Simulation summary

1. Sn2Ge5C in Cmm2, orthorhombic, +1.6% biaxial strain in the (100) plane, other dimensions held: r2SCAN meta-GGA D(E) averaged from about 0.2 eV below to about 0.2 eV above EF 0.116 states/eV per atom, E_strained − E_unstrained 6.278 meV/atom, mean in-plane stress (negative in compression) 2.672 GPa
2. Pd3Ti3GeSi2 in P-62m, hexagonal: DFT (PBEsol) D(E) averaged from about 0.2 eV below to about 0.2 eV above EF 0.553 states/eV per atom, Voigt–Reuss–Hill shear modulus 79.92 GPa, E_Hill 208.2 GPa, second-order elastic constant C11 274.1 GPa, second-order elastic constant C12 121.2 GPa, second-order elastic constant C13 140.1 GPa
3. Cr2Se3 (chromium selenide) in R-3c, rhombohedral: TASK D(E) averaged from about 0.2 eV below to about 0.2 eV above EF 0.141 states/eV per atom, spin polarization near the Fermi level 99.71 %, max. atomic spin moment ms 3.477 μB; vs experiment: Cr2Se3 (R-3): ordered moment 2.6 μB (for Cr, 6.5 K, quoted from the magnetic structure study of Adachi et al.)
4. Zr4Si2CN in P-3m1, trigonal: optB86b-vdW D(E) averaged from about 0.2 eV below to about 0.2 eV above EF 0.374 states/eV per atom